Computed values

According to r2SCAN, LaOF [F-43m] has a low-frequency dielectric constant of 15.6.

At the r²SCAN+D4 level, monoclinic CdBiO<sub>2</sub>I [P2<sub>1</sub>/m] shows a low-frequency dielectric constant of 14.6.

At the r²SCAN+rVV10 level, K2PdTe [Cmcm] shows a low-frequency dielectric constant of 10.2.

According to r²SCAN+rVV10, orthorhombic MoLi<sub>2</sub>O<sub>3</sub>S [Pmn2<sub>1</sub>] has a low-frequency dielectric constant of 6.6.

At the r2SCAN level, orthorhombic BaSiN<sub>2</sub> [Cccm] shows a low-frequency dielectric constant of 15.3.

At the HSE06 level, triclinic WLi<sub>4</sub>O<sub>5</sub> [P-1] shows a low-frequency dielectric constant of 21.4.

At the r2SCAN level, rhombohedral Sc<sub>2</sub>MgO<sub>4</sub> [R3m] shows a low-frequency dielectric constant of 12.9.

According to r2SCAN, triclinic Ti<sub>2</sub>Nd<sub>2</sub>O<sub>7</sub> [P-1] has a low-frequency dielectric constant of 46.0. When Ti2Nd2O7 (P21) is measured, the static permittivity is 36 (ceramic, microwave).

According to r²SCAN+rVV10, orthorhombic BiSI [Pnma] has a low-frequency dielectric constant of 23.4.

At the r²SCAN+rVV10 level, BiSbTeS2 [R-3m] shows a low-frequency dielectric constant of 74.3.

According to r2SCAN, hexagonal K<sub>2</sub>Lu<sub>3</sub>O<sub>13</sub>P<sub>3</sub> [P6<sub>3</sub>/m] has a low-frequency dielectric constant of 8.9.

According to r2SCAN, tetragonal MgLi<sub>2</sub>GeO<sub>4</sub> [P4<sub>1</sub>22] has a low-frequency dielectric constant of 15.2.

According to r2SCAN, orthorhombic CaLi<sub>2</sub>SiO<sub>4</sub> [Pmc2<sub>1</sub>] has a low-frequency dielectric constant of 10.0.

According to r2SCAN, cubic Sc<sub>2</sub>Cd<sub>3</sub>Ge<sub>3</sub>O<sub>12</sub> [Ia-3d] has a low-frequency dielectric constant of 15.1.

At the HSE06 level, orthorhombic PON [P2<sub>1</sub>2<sub>1</sub>2<sub>1</sub>] shows a low-frequency dielectric constant of 6.1.

According to r²SCAN+rVV10, monoclinic TaNaOCl<sub>4</sub> [C2] has a low-frequency dielectric constant of 23.7.

At the r2SCAN level, rhombohedral Pt<sub>4</sub>Ge<sub>3</sub>As<sub>2</sub>Se<sub>3</sub> [R3] shows a low-frequency dielectric constant of 25.8.

At the r2SCAN level, rhombohedral WHfLi<sub>2</sub>O<sub>6</sub> [R3] shows a low-frequency dielectric constant of 35.7.

According to r²SCAN+rVV10, tetragonal Ga<sub>2</sub>MgTe<sub>4</sub> [I-42m] has a low-frequency dielectric constant of 10.6.

According to r²SCAN+rVV10, rhombohedral ScAcO<sub>3</sub> [R3m] has a low-frequency dielectric constant of 16.5.

According to r²SCAN+rVV10, rhombohedral AlLi<sub>3</sub>F<sub>6</sub> [R-3c] has a low-frequency dielectric constant of 4.6.

According to r²SCAN+rVV10, rhombohedral BaNa<sub>2</sub>Rb<sub>2</sub>P<sub>2</sub> [R-3m] has a low-frequency dielectric constant of 15.2.

At the r2SCAN level, cubic TcLiO<sub>4</sub> [Fd-3m] shows a low-frequency dielectric constant of 6.2.

According to r²SCAN+rVV10, hexagonal In<sub>2</sub>CaP<sub>2</sub> [P6<sub>3</sub>/mmc] has a low-frequency dielectric constant of 16.7.

At the r2SCAN level, CsNbMoO6 [Ima2] shows a low-frequency dielectric constant of 43.7.

At the r2SCAN level, monoclinic In<sub>2</sub>LuF<sub>9</sub> [C2/c] shows a low-frequency dielectric constant of 5.0.

According to PBEsol, hexagonal NaPF<sub>6</sub> [P6<sub>3</sub>22] has a low-frequency dielectric constant of 3.1.

According to r2SCAN, rhombohedral Ba<sub>2</sub>CaB<sub>2</sub>O<sub>6</sub> [R-3m] has a low-frequency dielectric constant of 12.3.

According to r2SCAN, roquesite (InCuS<sub>2</sub>) has a low-frequency dielectric constant of 12.1. Experiment gives it a static permittivity of 10.2 (4.2 K, exciton series in photoluminescence).

At the r2SCAN level, BN [F-43m] shows a low-frequency dielectric constant of 6.9. In experiments on it, the static permittivity is 6.8.

According to r²SCAN+rVV10, BiC2O3 [C2/m] has a low-frequency dielectric constant of 14.9.

According to r2SCAN, Cu2AlRhO4 [C2/m] has a low-frequency dielectric constant of 9.9.